First-principles data

| Compound | Space group | System | experimental value | Theory | Remark | Result |
|---|---|---|---|---|---|---|
| InGa3Al2N6 | P3m1 | neutral oxygen interstitial defect, relative to the pure elements, supercell of 36 atoms | - | SevenNet-0 (machine-learned potential) | - | E_form 0.61 eV |
| ZnSnO3 | C2/m | (001) surface, 22.9 Å film | - | DFT (PBE) | - | surface energy 0.77 J/m^2 |
| CuAu-I ordered InGaAs2 | P-4m2 | - | - | DFT (PBEsol) | - | volume 25.4 A^3/atom |
| LaSi2TaO8 | I-4m2 | neutral vacant silicon site (site 2 of 2), relative to the pure elements, supercell of 48 atoms | - | DFT (r2SCAN) | - | E_form 8.95 eV |
| Ta3W5 | Pmmm | - | - | DFT (r2SCAN) | - | density of states within about 0.4 eV of the Fermi energy 0.556 states/eV per atom |
| ScTaO4 | Cmmm | (100) surface, 6.7 Å film | - | DFT (PBEsol) | - | surface energy 1.48 J/m^2 |
| Sn2Ge3Si3 | P3m1 | In substituting for Sn (next to 1 Ge and 3 Si), 25% In | - | r2SCAN0 | doubtful | total spin magnetic moment of the cell 0.493 μ_B; maximum site-projected spin moment 0.120 μ_B |
| Ta6GaPb | Pm-3 | - | - | DFT (PBE) | doubtful | density of states within about 0.4 eV of the Fermi energy 1.090 states/eV per atom |
| TaZrN (1 0 0) surface | P4/nmm | 4.6 Å slab | - | PET-OMAD-S (machine-learned potential) | - | surface energy 2.26 J/m^2 |
| AuNiPdSn (11-20) surface | P3m1 | 4.0 Å slab | - | WC | doubtful | density of states within about 0.2 eV of the Fermi energy 0.663 states/eV per atom |
| HfTiSi4 | Amm2 | (010) surface, 7.2 Å film | - | PET-MAD-S 1.6 (machine-learned potential) | - | surface energy 2.13 J/m^2 |
| Hf8C5 | R-3m | - | - | DFT (r2SCAN) | - | volume 15.2 A^3/atom |
| bcc Co | - | - | Co (Fm-3m): volume 11.17 Å³/atom (diffraction) | DFT (PBE) | - | volume 11.0 A^3/atom |
| GeBi2Te4 | R-3m | sheet, 2 layers | bulk GeBi2Te4 (R-3m): band gap 0.2 eV | HSE03 | - | calculated min. direct gap 0.866 eV |
| Ga2Al3P4As (0 1 0) surface | Cm | 5.8 Å slab | - | revPBE | - | electron affinity (EA) 4.92 eV |
| InAl3P2As2 | Pm | sulfur substitutional on phosphorus (next to 3 Al and 1 In), +2.4% biaxial strain in the (001) plane ({0001} of the parent hexagonal lattice), 1 in 8 substituted | - | DFT (PBE) | - | calculated widest band gap in the vicinity of the Fermi level 0.958 eV; calculated ε(lowest unoccupied) − ε(highest occupied) 0.000 eV |
| HgS (10-10) surface | P63mc | 3.7 Å slab | - | hybrid DFT (HSE06) | - | electron affinity (EA) 4.57 eV |
| In3Al3P4As2 | Cm | neutral P vacancy (site 3 of 4), 36-atom cell | - | DFT (PBE) | doubtful | total spin magnetic moment of the cell 0.001 μ_B; maximum site-projected spin moment 0.000 μ_B |
| InAl4N5 | R3m | neutral vacant indium site, supercell size: 40 atoms | - | DFT (PBEsol) | - | average displacement of first-nearest-neighbor atoms away from the defect site 0.025 Å; maximum host-atom displacement Δr_max 0.180 Å |
| AgPt | P4/mmm | - | - | PET-OMAD-S (machine-learned potential) | - | bulk modulus K 181 GPa |
| CoPtSi4 | R-3m | aluminum substitutional on cobalt, 1 in every 4 substituted | - | DFT (PBE) | - | substitutional energy 3.19 eV |
| TiNb2AlC2 | P3m1 | neutral Al-on-Ti antisite (6-fold site), 48-atom cell, from the pure elements | - | DFT (PBEsol) | - | E_form 3.27 eV |
| Co2NiSi6 | P-3m1 | (11-20) surface, 3.8 Å film | - | DFT (PBE) | - | density of states within about 0.2 eV of the Fermi energy 0.480 states/eV per atom |
| rock-salt ZrN | Fm-3m | neutral N vacancy, 32-atom cell | - | vdW-DF-cx | - | density of states within about 0.4 eV of the Fermi energy 0.360 states/eV per atom |